{"formula": "indium(II) telluride", "sg": "R3m", "case": "two-dimensional crystal, 1L nanosheet", "xc": "SevenNet-0+D3(BJ) (machine-learned potential)", "cleavage energy E_cl [J/m^2]": 0.3}
{"formula": "LiAgCl2", "sg": "I41/amd", "case": "Hg substituting for Ag, 1 in 8", "xc": "PBE", "remark": "doubtful: it includes the strain energy of another functional's geometry", "substitution energy [eV]": 0.6}
{"formula": "Ga2OSTe", "sg": "Imm2", "xc": "PBEsol", "cell parameter a [Å]": 6.735, "unit cell dimension b [Å]": 6.959, "c [Å]": 9.236}
{"formula": "GaAlNAs", "sg": "P3m1", "case": "neutral N vacancy (next to 1 Al and 3 Ga), 32-atom cell", "xc": "PBEsol", "DOS near E_F (about ±0.4 eV) [states/eV per atom]": 0.143}
{"formula": "fluorite-type CoSi2", "sg": "Fm-3m", "case": "(111) surface, 15.3 Å film", "xc": "PET-OMat-S (machine-learned potential)", "surface energy [J/m^2]": 1.3}
{"formula": "ZnCdSe2 (010)", "sg": "Cm", "case": "t_film = 8.3 Å", "xc": "HSE06", "theoretical minimum direct energy gap [eV]": 2.768, "lab value": "bulk ZnCdSe2 (alloy, F-43m): band gap = 2.1 eV (experimental value quoted from Adachi's 2009 compilation)"}
{"formula": "Rh2WTi", "sg": "P4/mmm", "xc": "PBE", "V/N [Å³/atom]": 15}
{"formula": "β-molybdenum(IV) telluride", "case": "two-dimensional crystal, 1L nanosheet", "xc": "PBE+D3(BJ)", "cleavage energy E_cl [J/m^2]": 0.6}
{"formula": "AlCoW (0001)", "sg": "P3_112", "case": "t_film = 10.7 Å", "xc": "r²SCAN", "DOS near E_F (about ±0.2 eV) [states/eV per atom]": 0.571}
{"formula": "CdCl2", "sg": "R-3m", "case": "sheet, 3 layers", "xc": "PBE+D3(BJ)", "mean nearest-neighbour distance [Å]": 2.657, "vertical height h between the lowest and highest atoms [Å]": 14.67, "average spacing between neighboring layers [Å]": 5.882}
{"formula": "ZnPbO2 (010)", "sg": "P2_1/m", "case": "t_film = 9.2 Å", "xc": "r²SCAN", "remark": "doubtful: the cells may differ in a second way, such as a distortion that only some of them made, so their differences needn't come from the stated change", "CBM depth below vacuum [eV]": 2.6}
{"formula": "D03 W3Ta (110)", "case": "t_film = 9.0 Å", "xc": "LDA", "mean nearest-neighbour distance [Å]": 2.670, "distance between the top and bottom atomic planes of the slab [Å]": 6.715, "closest atom–atom distance [Å]": 2.643}
{"formula": "alpha-titanium nitride iodide", "sg": "Pmmn", "case": "two-dimensional crystal, 1L nanosheet", "xc": "PBE+rVV10L", "remark": "doubtful: it includes the strain energy of another functional's geometry", "formation energy from the elements [eV atom⁻¹]": -1.3}
{"formula": "lanthanum aluminium oxide", "sg": "Imma", "case": "neutral O-site vacancy (site 2 of 2), 40 atoms per supercell, pure elements as reference", "xc": "PBE+D3(BJ)", "remark": "doubtful: it includes the strain energy of another functional's geometry", "defect formation energy [eV]": 6.4}
{"formula": "hexagonal SnPt", "case": "neutral Sn-site vacancy, Sn-rich limit, 32-atom supercell", "xc": "BLYP", "remark": "doubtful: it includes the strain energy of another functional's geometry", "defect formation energy [eV]": 1.1}
{"formula": "A-type Y2O3", "sg": "P-3m1", "xc": "PBEsol", "cell parameter a [Å]": 3.637, "c [Å]": 5.785}